DFT results

| crystal | symmetry | system | method | remark | result | measured |
|---|---|---|---|---|---|---|
| ordered Hf0.5Zr0.5O2 | P-4m2, #115 | [001], [110] shear strain component = +3.6% | PBEsol | - | lowest ω_opt(Γ) (< 0 if imaginary) 102.2 cm-1; orientationally averaged electronic relative permittivity ε_r,∞ 5.353 | - |
| PdBaF4 | I4/mcm, #140 | - | revPBE | - | conduction-band effective mass 1.99 m0 | - |
| Ni2PdRuGe4 | Pm, #6 | +1.5% (001) biaxial strain | LAK | - | DOS within ~0.2 eV of E_F 0.341 states/eV per atom | - |
| MoZrS4 | P-6m2, #187 | - | rev-vdW-DF2 | - | cell volume per atom 20.1 A^3/atom | - |
| platinum silicide | P213, #198 | - | PBEsol | - | DOS within ~0.2 eV of E_F 0.217 states/eV per atom | - |
| Hg6HfMg | P-6m2, #187 | - | PET-OMat-S (machine-learned potential) | - | G_VRH 6.24 GPa; Young's modulus (Voigt–Reuss–Hill average) 18.09 GPa; elastic stiffness coefficient c11 62.68 GPa; elastic stiffness coefficient c12 61.27 GPa; elastic stiffness coefficient c13 46.08 GPa; elastic stiffness coefficient c33 108.0 GPa | - |
| Sn2GeTe3 | P-3m1, #164 | uniaxially strained by +2.4% along [1-100] | PBEsol | - | cell volume per atom 29.5 A^3/atom | - |
| PbSnO3 | P4mm | - | r2SCAN | doubtful | reciprocal of the direction-averaged inverse hole effective mass 1.671 m0 | - |
| AlYN2 | P-4m2, #115 | - | PBEsol | - | conduction-band effective mass 0.29 m0 | - |
| NiPdPt2Ge4 | Pm, #6 | uniaxially strained by -3% along [001] | PBEsol | - | longest Ge bond length in the first coordination shell 2.907 Å; average lateral strain 1.074 % | - |
| BiMn2ScO6 | R3 | - | HSE06 | - | magnetic moment per atom 0.80 Bohr magnetons per atom | - |
| B20 cobalt monosilicide | P213, #198 | - | PBE | - | cell volume per atom 10.9 A^3/atom | - |
| ordered InAs0.5Sb0.5 | P-4m2, #115 | - | RPBE+D3 | - | enthalpy of formation -0.17 eV/atom | - |
| Zn3LaSi2 | P6/mmm, #191 | - | PET-MAD-S 1.6 (machine-learned potential) | without LO-TO splitting | highest Γ-point phonon frequency 314 cm-1 | - |
| Al2GaInN4 | P-4m2, #115 | - | PBE | - | conduction-band effective mass 0.19 m0 | - |
| InPd2La | P63/mmc, #194 | under 2 GPa pressure | PBEsol | doubtful: the average over energy may be far from the value at the Fermi level itself, and can even change the other way | DOS within ~0.2 eV of E_F 0.518 states/eV per atom | - |
| ordered In0.25Al0.75N | Cm, #8 | uniaxially strained by -1.5% along [010] | HSE06@PBE | - | calculated smallest valence-to-conduction band gap at the same k-point 3.423 eV | - |
| Mo2W | P-3m1, #164 | uniaxially strained by -1.2% along [0001] | PET-OMAD-S (machine-learned potential) | - | cell volume per atom 15.4 A^3/atom | - |
| TiSeTe | P-3m1, #164 | +2% (0001) biaxial strain | PBE+D3(BJ) | - | cell volume per atom 24.0 A^3/atom | - |
| In4Cu3Ag2Ni3 | P3m1, #156 | - | MACE-MPA-0 (machine-learned potential) | - | elastic stiffness coefficient c11 133.2 GPa; elastic stiffness coefficient c12 127.4 GPa; elastic stiffness coefficient c13 66.50 GPa; elastic stiffness coefficient c33 119.2 GPa; elastic stiffness coefficient c44 -46.51 GPa | - |
| VTiO4 | Pmn21, #31 | - | vdW-DF | - | cell volume per atom 10.7 A^3/atom | - |
| ε-tantalum mononitride | P-62m, #189 | -1.5% (0001) biaxial strain | AM05 | - | DOS within ~0.2 eV of E_F 0.094 states/eV per atom; strain-induced change in total energy 11.28 meV per atom; mean in-plane normal stress in the tension-positive convention -11.11 GPa | - |
| tungstic oxide | P4/nmm, #129 | - | PBE | - | incompressibility 156 GPa | WO3 (P21/c): bulk modulus 27 GPa |
| ZrGeSi2O8 | C2/m, #12 | +2.4% (001) biaxial strain | PBE | - | reciprocal of the direction-averaged inverse hole effective mass 1.617 m0 | - |
| InGa2Al2P5 | Imm2 | - | PBE | - | cell volume per atom 21.9 A^3/atom | - |
| NiCdCl4 | C2/m, #12 | uniaxially strained by -2.4% along [010] | LDA | - | maximum site-projected spin moment 1.372 Bohr magnetons; strain-induced change in total energy 2.713 meV per atom; uniaxial stress σ (positive in tension) -1.846 GPa | - |
| WSnO5 | Pmn21, #31 | uniaxially strained by +3% along [100] | PBEsol | - | calculated band-gap energy 0.63 eV | - |
| ordered NiGe0.125Si0.875 | Pm, #6 | [100] axis strained by +4.5%, remaining dimensions unchanged | GFN1-xTB (tight binding) | doubtful: it relaxed to a cell whose proportions differ from the given one's by over 8% | strain-induced change in total energy 11.32 meV per atom; uniaxial stress σ (positive in tension) 5.556 GPa | - |
| silver aluminium telluride | R-3m, #166 | - | r2SCAN | - | calculated band-gap energy 0.00 eV | AgAlTe2 (I-42d): band gap 2.35 eV |
| Na2LiCrO3 | P42/mnm | - | r2SCAN | - | magnetic moment per atom 0.00 Bohr magnetons per atom | - |
| AlInSrO4 | R3m, #160 | - | PBEsol | - | cell volume per atom 13.3 A^3/atom | - |
| GeSi5C5Sn | Cm, #8 | - | PBE | - | DOS within ~0.4 eV of E_F 0.090 states/eV per atom | - |